Computed values

Q: What does DFT (PBEsol) give for L12 AuCu3 [Pm-3m] (at 12 GPa)?
A: The lattice constant a is 3.642 Å, the density ρ is 13.33 g cm⁻³, the nearest-neighbor distance averaged over all atoms is 2.575 Å, the min. Cu–1NN distance is 2.575 Å, the d_max from Cu to its first coordination shell is 2.575 Å and the ΔV/V_0 is -5.831 %.
Measurements on AuCu3 (auricupride, Pm-3m) at ambient pressure find a = 3.753 Å (synthetic).

Task: estimate the DFT (PBEsol) result for Cd₃In [Immm].
Answer: DOS within ~0.2 eV of E_F 0.317 states/eV per atom and ⟨v_F⟩ 12.45 10⁵ m/s

Task: estimate the SevenNet-0 (machine-learned potential) result for MnS (manganous sulfide) [R3̄m].
Answer: cell volume per atom 16.8 Å^3/atom
When MnS (F-43m) is measured, the volume is 21.95 Å³/atom (diffraction).

Task: estimate the DFT (PBEsol) result for RbAgI2 [P-3m1] (at 3 GPa).
Answer: lattice constant a 4.348 Å, c 7.834 Å, density ρ 5.790 g cm⁻³, nearest-neighbor distance averaged over all atoms 3.079 Å, min. Rb–1NN distance 3.438 Å and d_max from Rb to its first coordination shell 3.917 Å

Q: What does DFT-LDA give for Ti₂AgIn [P4mm] (remark: doubtful: the cell is unstable against strain in DFT)?
A: The C11 is 105.2 GPa, the C12 is 166.0 GPa, the C13 is 107.8 GPa, the C33 is 144.7 GPa and the C44 is 82.63 GPa.

Task: estimate the DFT (PBE) result for SiGe₇ [P4̄3m].
Answer: formation energy from the elements 0.01 eV per atom

Task: estimate the DFT (PBE) result for Hg2Re2O7 [Fd-3m].
Answer: DOS within ~0.4 eV of E_F 0.556 states/eV per atom, spin polarization near the Fermi level -0.40 % and largest single-site spin moment (m_max) 0.531 μB

Task: estimate the DFT (PBE) result for ZnSiO3 [C2/m].
Answer: min. Zn–1NN distance 1.918 Å and d_max from Zn to its first coordination shell 2.034 Å

Q: What does PET-OMat-S (machine-learned potential) give for Sn3C2Ge [P63mc]?
A: The C44 is 36.50 GPa.

Q: What does r2SCAN+D3(BJ) give for Al4TeSeS2 [P3m1]?
A: The CBM effective mass is 0.71 m_0.

Q: What does DFT (PBEsol) give for fct CoPt (at 1.5 gigapascals)?
A: The Drude ħω_p (c-axis component) is 6.645 eV, the product of resistivity and electron mean free path, averaged over directions is 5.758 10⁻¹⁶ Ω m², the ρ_0λ within the basal plane is 5.389 10⁻¹⁶ Ω m² and the c-axis resistivity–mean free path product is 6.672 10⁻¹⁶ Ω m².

Q: What does DFT (PBE) give for NbWS2Se2 [P3m1] (-1.6% biaxial strain in the (0001) plane)?
A: The DOS within ~0.2 eV of E_F is 0.453 states/eV per atom.

Task: estimate the PBE+rVV10L result for InBi (indium monobismuthide) [Pmmn].
Answer: DOS within ~0.4 eV of E_F 0.499 states/eV per atom

Q: What does Tersoff (force field) give for 2H-SiC [P63mc] (started as wurtzite)?
A: The cell volume per atom is 10.1 Å^3/atom.
In experiments on SiC (P63mc), the volume is 10.34 Å³/atom (diffraction).

Q: What does DFT (r2SCAN) give for a 2D sheet of WMoS₄?
A: The theoretical direct gap E_g,dir is 1.933 eV.

Task: estimate the DFT (PBEsol) result for a sheet of NiO (-1.5% biaxial strain in its plane).
Answer: nearest-neighbor distance averaged over all atoms 1.858 Å, thickness between the outermost atoms 0.000 Å, min. O–1NN distance 1.858 Å and d_max from O to its first coordination shell 1.858 Å

Q: What does DFT (PBEsol) give for SnCuPF [P4/mmm]?
A: The DOS within ~0.2 eV of E_F is 0.144 states/eV per atom.

Task: estimate the DFT (PBEsol) result for Rb₂HgF₄ [I4/mmm].
Answer: cell volume per atom 20.6 Å^3/atom

Task: estimate the HSE06@PBE result for TaNbO₅ [C2/m] (at 1.5 gigapascals).
Answer: theoretical direct gap E_g,dir 3.740 eV

Q: What does DFT (r2SCAN) give for FeCoPtNi [Pmmm]?
A: The net magnetic moment μ is 1.48 Bohr magnetons per atom.
Experimentally, Fe0.25Co0.25Ni0.25Pt0.25 (alloy, Fm-3m) has a saturation moment per atom of 1.464 μB (magnetization isotherm at 50 K).

Task: estimate the PBE+SOC result for BAlAsSb [R3m].
Answer: theoretical band-gap energy 0.64 eV

Q: What does rev-vdW-DF2 give for Ge₂SSe [P2₁/m] (under uniaxial strain of +1.5% in the [010] direction)?
A: The d_max from Se to its first coordination shell is 2.601 Å and the avg. transverse strain ε_T is -0.649 %.

Task: estimate the TPSS result for TaNbO₄ [Cmmm] (at 4 gigapascals).
Answer: DOS within ~0.2 eV of E_F 0.458 states/eV per atom

Q: What does rigid-ion Morse (force field) give for MgZnGeO₄ [I2₁2₁2₁] (under uniaxial strain of +2.4% in the [010] direction)?
A: The cell volume per atom is 12.3 Å^3/atom.